Computed values

| Crystal | Symmetry | System | Theory | Result | measured |
|---|---|---|---|---|---|
| In2GaAl2As5 | R3m, rhombohedral | - | GGA-PBEsol | bulk modulus K 64 GPa | - |
| MgYSn2 | P4/mmm, tetragonal | - | HSE | lowest zone-centre optic mode frequency (negative when imaginary) 85.08 cm⁻¹ | - |
| α-arsenic telluride | C2/m, monoclinic | -1.5% [001] uniaxial strain | SCAN+rVV10 | computed electronic band gap 0.4 eV | unstrained As2Te3 (C2/m): band gap = 1.0 eV (298 K) |
| Ba2YLuO5 | P1, triclinic | - | r2SCAN+D3(BJ)-ATM | enthalpy of mixing ΔH_mix from the Ima2 end members Ba2Lu2O5 and Ba2Y2O5 0.037 meV atom⁻¹ | - |
| V5Ru | Cmmm, orthorhombic | - | HISS+SOC | DOS near EF (about ±0.2 eV) 0.586 states/eV per atom | - |
| Ag2CuSbTe4 | I-42m, tetragonal | under uniaxial strain of +2% in the [100] direction, other dimensions fixed | PET-OMAD-S (machine-learned potential) | strain energy 1.986 meV atom⁻¹; stress along the uniaxial loading direction (positive for tension) 1.077 GPa | - |
| zincblende aluminum nitride | - | - | LDA | one-third of the trace of the high-frequency dielectric tensor 4.584; static refractive index n(0) averaged over directions 2.141; optical birefringence (extraordinary minus ordinary) 0.000 | electronic permittivity = 4.2 (zinc blende); AlN (P63mc): refractive index = 2.1 (infrared) |
| MoPt | Pmma, orthorhombic | -1% [001] uniaxial strain | r²SCAN | cell length a 4.487 Å; b lattice parameter 2.736 Å; cell parameter along the c axis 4.905 Å; volumetric mass density 16.05 g/cm³; mean NN distance 2.736 Å; minimum distance from Mo to its nearest neighbors 2.736 Å | MoPt (Pmma): a = 4.475, b = 2.729, c = 4.914 Å (on the paper's own axes); unstrained MoPt (phase not stated): density = 15.7 g/cm³ (approximate) |
| potassium calcium bromide (KCaBr3) | Cmcm, orthorhombic | -1.5% (001) biaxial strain | r²SCAN | strain energy 1.834 meV atom⁻¹; avg. in-plane stress (+ = tension) -0.622 GPa | - |
| NbRe4 | I4/mmm | - | SevenNet-0 (machine-learned potential) | lowest zone-centre optic mode frequency (negative when imaginary) 67.63 cm⁻¹ | - |
| RhSi2 | Fm-3m | - | GGA-PBEsol | DOS near EF (about ±0.2 eV) 0.322 states/eV per atom; avg. Fermi velocity vF 8.397 10⁵ m/s; GH 19.72 GPa; polycrystalline Young's modulus (Hill) 56.99 GPa; single-crystal elastic constant C11 186.1 GPa; single-crystal elastic constant C12 165.9 GPa | - |
| Sr2NCl | P63/mmc | - | GGA-PBEsol | volume 23 Å³ per atom | Sr2NCl (R-3m): volume = 22.81 Å³/atom (diffraction) |